DFT results

compound & symmetry & system & lab value & theory & computed smallest direct gap [eV] \\
\hline
anatase titania & I4$_{1}$/amd & -1.2% equibiaxial strain in (001) & unstrained TiO2 (anatase, I41/amd): smallest direct gap = 3.5 eV & PBE0 & 4.750 \\
trigonal BeZnSeTe & P3m1 & - & - & mBJ & 2.031 \\
beta-gallium(III) nitride & - & - & band gap = 3.23 eV (β, 300 K, direct) & PBE0@PBE & 3.387 \\
hexagonal RbCa$_{4}$AsO$_{3}$ & P$\bar{6}$m2 & - & - & HSE06@PBE & 2.405 \\
monoclinic nickel thiophosphate (NiPS$_{3}$) & C2/m & -0.5% equibiaxial strain in (001) & unstrained NiPS3 (monoclinic, C2/m): band gap = 1.6 eV (approximate) & r2SCAN+rVV10 & 1.634 \\
tetragonal Ca$_{3}$Ga$_{2}$O$_{5}$Cl$_{2}$ & I4/mmm & +2% axial strain in the [110] direction & - & PBE+D3 & 3.095 \\
rhombohedral LaSb$_{5}$O$_{12}$ & R$\bar{3}$m & - & - & LDA & 3.130 \\
WSSe & P-3m1 & - & WSSe (alloy, P63/mmc): optical gap = 1.77 eV (1 layer, micro-photoluminescence peak) & rev-vdW-DF2 & 1.676 \\